Calculations on the Fe-Al compound Fe₇Al₃ (R-3m) with the RPA on the volume (on r2SCAN's orbitals) yield a volume by the RPA of 12.43 Å³ per atom.
Calculations on Na₂SO₄ (Pnma) with the RPA on the volume (on PBEsol's orbitals) yield a volume by the RPA of 12.38 Å³ per atom. As measured, Na2SO4 (Cmcm) has a volume of 12.57 Å³/atom (diffraction).
Calculations on lithium magnesium bromide (Li₂MgBr₄) (Cmmm) with the RPA on the volume (on r2SCAN's orbitals) yield a volume by the RPA of 22.76 Å³ per atom.
With the RPA on the volume (on r2SCAN's orbitals), we obtain for Th5Ni6 (Cmmm) a volume by the RPA of 21.01 Å³ per atom.
Calculations on LiH₃As₂O₇ (C2/m) with the RPA on the volume (on r2SCAN's orbitals) yield a volume by the RPA of 10.23 Å³ per atom.
Calculations on Li8PtO6 (R-3) with the RPA on the volume (on r2SCAN's orbitals) yield a volume by the RPA of 8.39 Å³ per atom.
With the RPA on the volume (on r2SCAN's orbitals), we obtain for γ-ZrNiH₃ a volume by the RPA of 7.88 Å³ per atom.
With the RPA on the volume (on r2SCAN's orbitals), we obtain for BaAgSF (P4/nmm) a volume by the RPA of 20.86 Å³ per atom.
With the RPA on the volume (on r2SCAN's orbitals), we obtain for the Eu-Ga compound EuGa₄ (I4/mmm) a volume by the RPA of 20.08 Å³ per atom. In the lab, it shows a volume of 20.94 Å³/atom (diffraction).
With the RPA on the volume (on r2SCAN's orbitals), we obtain for AuGaO2 (P63/mmc) a volume by the RPA of 12.04 Å³ per atom.
Calculations on Ag₂InGaTe₂Se₂ (C2) with the RPA on the volume (on r2SCAN's orbitals) yield a volume by the RPA of 28.88 Å³ per atom.
With the RPA on the volume (on r2SCAN's orbitals), we obtain for the Nb-Be compound Nb₂Be₁₇ (R-3m) a volume by the RPA of 8.81 Å³ per atom.